formula; space group; system; method; remark; result; expt.
gold tin antimonide AuSnSb; P4̄3m, #215; -; DFT-HSE06; doubtful: it includes the strain energy of another functional's geometry; formation energy 0.02 eV/atom; -
corundum-type V₂O₃; -; biaxially strained by -1% in the (112̄0) plane; DFT-PBEsol; -; calculated band gap 0.00 eV; unstrained V2O3 (C2/c): band gap 0.6 eV (at an unstated temperature)
Ti3NbAl12; Im-3m; -; rev-vdW-DF2; -; density of states within about 0.4 eV of the Fermi level 0.585 states/eV per atom; -
intermetallic Cu₅Hg; Cmmm, #65; -; DFT-PBEsol; -; lowest optical phonon at the zone centre (negative if imaginary) 87.95 cm⁻¹; -
KV₂S₂O; P4/mmm, #123; -; DFT-HSE06; -; formation energy -1.86 eV/atom; -
manganese iron germanide MnFe₆Ge₆; P6/mmm, #191; -; PBEsol+DMFT; -; "largest lasting moment of a d shell in the paramagnet 3.650 μB; largest instantaneous moment of a d shell 3.774 μB"; -
intermetallic FePt₅; Cmmm, #65; ferromagnetic; RPA@PBEsol; doubtful: it includes the strain energy of another functional's geometry; formation energy -0.18 eV/atom; -
intermetallic Ta₄VMn₅; P4/mmm, #123; -; DFT-HSE06; -; density of states within about 0.2 eV of the Fermi level 0.182 states/eV per atom; -
InGa₆N₃As₄; R3m, #160; -; SevenNet-l3i5 (machine-learned potential); -; lowest optical phonon at the zone centre (negative if imaginary) 28.81 cm⁻¹; -
γ-Ba₄Ta₂O₉; P6₃/m, #176; +2.4% [11̄00] uniaxial strain, lateral dimensions fixed; DFT-HSE06; -; calculated band gap 5.50 eV; -
MnNi5; P-62m; -1.5% biaxial strain in the (0001) plane; mBEEF; -; magnetic moment 1.15 μB/atom; -
intermetallic Mo₂NiCo; P4/mmm, #123; -; DFT-PBEsol; doubtful; "elastic constant C13 200.1 GPa; elastic constant C33 398.9 GPa; elastic constant C44 172.4 GPa; Poisson's ratio (Hill average) 0.307"; -
potassium chloride KCl₂; C2/m, #12; -; DFT (LDA); -; calculated smallest direct gap 2.651 eV; -
lithium ytterbium copper phosphide LiYbCu₂P₂; P3̄m1, #164; -; BEEF-vdW; -; volume 14.9 Å³/atom; -
manganese germanide Mn₃Ge; Pm3̄m, #221; -; DFT (LDA); -; "density of states within about 0.2 eV of the Fermi level 1.188 states/eV per atom; mean Fermi velocity 1.862 10⁵ m/s; spin polarisation near the Fermi level 66.61 %; largest spin moment on one atom 1.551 μB"; Mn3Ge (P63/mmc): ordered moment 2.5 μB (for Mn, roughly, at 100 K, by neutron diffraction, on a powder)
Sn₆Ge₇Si₃; Pm, #6; -; SevenNet-l3i5 (machine-learned potential); -; volume 27.2 Å³/atom; -
SrAu₂GeO₄; I222, #23; -; DFT-PBEsol; -; "density 8.021 g/cm³; lattice constant b 6.626 Å; lattice constant c 6.809 Å"; -
intermetallic Lu₄ZrAg₅; P4/mmm, #123; using the Sc₄ZrAg₅ cell parameters; DFT-PBEsol; -; bulk modulus 130 GPa; -
Hf₃ZrS₃Se₅; Cm, #8; -; MACE-MPA-0+D3(BJ) (machine-learned potential); -; formation energy -1.49 eV/atom; -
CdI2-type SiS₂; -; at a pressure of 8 GPa; M06-2X; -; calculated band gap 4.21 eV; -
indium gallium phosphide InGa₄P₅; Cm, #8; -; DFT-PBEsol; -; formation energy -0.35 eV/atom; -
indium mercury telluride In₄HgTe₃; Cmmm, #65; -; DFT-r2SCAN; doubtful; energy relative to the P2/c order 8.137 meV/atom; -
Au2HgGeTe2S2; C2; -; DFT-PBEsol; -; mean distance from the Au site to its 4 nearest neighbours 2.742 Å; -
intermetallic AlMo; C2/m, #12; -; HSEsol; -; density of states within about 0.2 eV of the Fermi level 0.429 states/eV per atom; -